Calculated properties

formula	symmetry	system	functional	remark	result	experimental value
(110) B1 LiCl surface	-	film thickness 14.3 Å	r²SCAN	doubtful	mean nearest-neighbour (NN) spacing 2.449 angstrom; shortest interatomic distance 2.357 angstrom	-
Zr$_{3}$SeS$_{5}$	-	ultrathin sheet	GGA-PBE	-	IP 6.37 eV	-
WC-type WN	-	neutral B interstitial defect (B$_{i}$), in the nitrogen-rich limit, using a cell of 36 atoms	PET-MAD-S 1.6 (machine-learned potential)	-	E$_{f}$ 2.83 eV	-
gold tin antimonide AuSn$_{2}$Sb$_{2}$	Aea2, No. 41	-	SevenNet-l3i5 (machine-learned potential)	-	min. optical phonon freq. at Γ (imag. as negative) 15.81 cm^-1	-
scandium indium gallium oxide ScIn$_{2}$GaO$_{6}$	R3, No. 146	-	PW91	-	V/N 12.0 A^3/atom	-
(0001) intermetallic Fe$_{3}$Sn surface	P6$_{3}$/mmc, No. 194	film thickness 4.3 Å	GGA-PBEsol	-	mean nearest-neighbour (NN) spacing 2.453 angstrom; geometric slab thickness excluding atomic radii 2.957 angstrom; shortest interatomic distance 2.358 angstrom	-
(100) ordered Mg$_{0.5}$Zn$_{0.5}$O surface	Cmmm, No. 65	film thickness 11.6 Å	GGA-PBE	doubtful: it includes the strain energy of another functional's geometry	specific surface energy 3.00 J m-2	-
titanium tantalum niobium carbide TiTaNbC$_{3}$	P-3m1, No. 164	-	GGA-PBEsol	-	average DOS within approximately ±0.4 eV of the Fermi level 0.315 states/eV per atom	-
In2GaP3	P3m1	Cd substituting for In (site 2 of 2), 1 in 8	GGA-PBEsol	-	energy of substitution 0.90 eV	-
AgPb$_{4}$O$_{4}$Cl	P4/n, No. 85	-	rev-vdW-DF2	-	V/N 21.5 A^3/atom	volume = 21.02 Å³/atom (diffraction)
rubidium platinum carbide Rb$_{2}$PtC$_{2}$	P-3m1, No. 164	-	GGA-PBEsol	-	computed direct band gap 1.063 eV	-
Cd3HgZnTe5	Cm	-	HSE06@PBE	-	computed band gap 1.22 eV	-
SiO2	I-4	(110) surface, 6.3 Å film	GGA-PBEsol	-	electron affinity (EA) 4.74 eV	SiO2 (amorphous): electron affinity = 0.9 eV (298 K)
(001) Ta$_{3}$GeSi$_{5}$ surface	C2, No. 5	film thickness 6.6 Å	PET-OMat-S (machine-learned potential)	-	specific surface energy 2.03 J m-2	-
(10-10) Al$_{6}$SbP$_{2}$As$_{3}$ surface	P31m, No. 157	film thickness 18.1 Å	LAK	doubtful: it includes the strain energy of another functional's geometry	specific surface energy 0.87 J m-2	-
ordered PbS$_{0.8}$Se$_{0.2}$	C2/m, No. 12	-	GGA-PBE	doubtful	direction-averaged hole mass m$_{h}$ (harmonic mean) 0.136 m₀	-